HgO<sub>4</sub>S [Pmn2<sub>1</sub>]; vdW-DF3-opt2; calculated smallest direct gap: 1.79 eV
AsRb<sub>3</sub>S<sub>11</sub>Ta<sub>2</sub> [Cc]; HSEsol; calculated smallest direct gap: 2.84 eV; vs experiment: optical gap 2.21 eV (powder, electronic absorption spectroscopy)
Ba<sub>3</sub>MgO<sub>9</sub>Ta<sub>2</sub> [P-3m1], on the r2SCAN structure; HISS; calculated smallest direct gap: 5.83 eV
Mg<sub>3</sub>N<sub>4</sub>SiSr [I4<sub>1</sub>/a], on the r2SCAN structure; evGW0; calculated smallest direct gap: 4.84 eV
IrSe<sub>2</sub> [Pnma], on the r2SCAN structure; mBJ; calculated smallest direct gap: 0.71 eV
Nd2Te3 [Pnma], on the r2SCAN+rVV10 structure; r2SCANh (remark: 4f levels left out); calculated smallest direct gap: 0.54 eV; vs experiment: Nd2Te3 (Th3P4 type, I-43d): band gap 0.6 eV
CuRbSe<sub>3</sub>Zr [Cmcm]; HSE06+D3; calculated smallest direct gap: 0.94 eV; vs experiment: band gap 0.95 eV (diffuse reflectance)
Bi2MoO6 [P21/c]; HSE06+D3 (remark: D3 may have made this false); calculated smallest direct gap: 3.63 eV
Ba<sub>2</sub>GdInSe<sub>5</sub> [Cmc2<sub>1</sub>]; HSE06+D3; calculated smallest direct gap: 2.03 eV; vs experiment: band gap 2.24 eV (diffuse reflectance)
CdCs<sub>2</sub>Se<sub>8</sub>Sn<sub>3</sub> [P2<sub>1</sub>2<sub>1</sub>2<sub>1</sub>]; B3LYP (remark: it relaxed far from the starting structure); calculated smallest direct gap: 2.63 eV; vs experiment: band gap 2.16 eV (orthorhombic)
AsCu<sub>4</sub>KS<sub>4</sub> [P2<sub>1</sub>], on the r2SCAN structure; DD-RSH-CAM with spin-orbit coupling; calculated smallest direct gap: 2.79 eV
CdCu<sub>3</sub>O<sub>12</sub>Ti<sub>4</sub> [Im-3]; r2SCANh; calculated smallest direct gap: 2.71 eV
double perovskite Cl<sub>6</sub>Cs<sub>2</sub>FeNa, on the r2SCAN+U+rVV10 structure; G₀W₀@r2SCAN+U; calculated smallest direct gap: 4.31 eV; vs experiment: band gap 2.07 eV
dimorphite (As4S3) [Pnma]; B3LYP (remark: it relaxed far from the starting structure); calculated smallest direct gap: 4.00 eV
cubic AsB, on the r2SCAN structure; QSGW with the vertex; calculated smallest direct gap: 4.37 eV; vs experiment: smallest direct gap 4.12 eV (298 K, ellipsometry)
Cr<sub>2</sub>K<sub>3</sub>P<sub>3</sub>S<sub>12</sub> [P2<sub>1</sub>/c], on the r2SCAN+rVV10 structure; r2SCANh; calculated smallest direct gap: 2.98 eV